DFT results

crystal & symmetry & case & functional & remark & result & observed \\
\hline
Y$_4$AsTe$_3$ & Cmmm & - & r²SCAN+rVV10 & - & elongation of the Wulff shape 1.02; degree of flatness of the equilibrium particle shape 1.02; dominant facet family's share of the equilibrium crystal shape (ECS) area 67 %; mean surface energy of the equilibrium morphology 0.654 J/m²; energy of formation for a particle 5 nanometres in size -1.496 eV atom⁻¹; sphericity of the equilibrium crystal shape 0.81 & - \\
LiLa12Ag3Ge4S28 & P3 & (01-12) surface & r²SCAN & may be polar & surface formation energy 0.73 J/m² & - \\
α-Cu$_2$As$_2$O$_7$ & - & neutral V$_{O}$, O-rich & r²SCAN & - & formation energy E$_f$ 1.92 eV & - \\
RbK2ScV2O8 & P-3m1 & - & r²SCAN+rVV10 & - & conduction-band density of states effective mass 2.53 m0; hole density-of-states effective mass 8.63 m0; minimum CB to CB+1 separation ΔE$_{min}$ around the CBM 0.00 eV; electron effective mass in the lightest direction 1.25 m0; heaviest principal electron mass 3.34 m0; absolute CBM offset between spin channels 0.00 eV & - \\
zincblende InSb & F$\bar{4}$3m & - & HSE & - & computed E$_g$^dir 0.35 eV; computed band gap with SOC 0.08 eV & band gap 0.17 eV (sphalerite, 300 K, direct), band gap 0.16 eV \\
Fe$_4$Co$_5$ (301) surface & I4/mmm & - & r²SCAN & - & surface formation energy 2.60 J/m² & - \\
AcSeBr & P2$_1$/c & - & HSE & - & computed E$_g$^dir 3.89 eV; computed band gap with SOC 3.78 eV & - \\
Gd(SeO$_3$)Cl & Pnma & - & an estimate of Ce³⁺'s light (PBEsol ΔSCF and a learned potential's force constants, scaled to measurement) & - & estimated Ce³⁺ 5d→4f emission energy 3.54 eV & - \\